Simulation summary

According to DFT-PBEsol, NdB4 (space group P4/mbm) has an average volume per atom of 10.6 Å³ per atom. When it is measured, the volume is 10.56 Å³/atom (diffraction).